Simulation summary

Ga26VN27 [No. 225] by r²SCANh (remark: the magnetic order is undecided) -> maximum on-site magnetic moment 1.59 μ_B, magnetization 0.05 T
CaV3O6 [No. 137] by r2SCAN -> maximum on-site magnetic moment 1.63 μ_B, magnetization 0.57 T, abs(P(EF)) 100 %, energy of the lowest non-ferromagnetic order relative to the ferromagnetic state 13 meV per magnetic atom
orthorhombic Fe2P by r2SCAN -> maximum on-site magnetic moment 2.72 μ_B, magnetization 1.07 T, abs(P(EF)) 50 %, energy of the lowest non-ferromagnetic order relative to the ferromagnetic state 126 meV per magnetic atom; vs observed: Fe2P (P-62m): ordered moment = 2.2 μB (for Fe, the largest, at the site with five P neighbours, by neutron diffraction), saturation moment per atom = 0.98 μB (single crystal, 4.2 K, magnetization along the principal axes)
Sr2Fe2O5 [Pbam] by r²SCAN+rVV10 -> maximum on-site magnetic moment 3.54 μ_B, magnetization 0.00 T, energy of the lowest non-ferromagnetic order relative to the ferromagnetic state -397 meV per magnetic atom; vs observed: Sr2Fe2O5 (Pnma): ordered moment = 4.5 μB (for Fe, 77 K)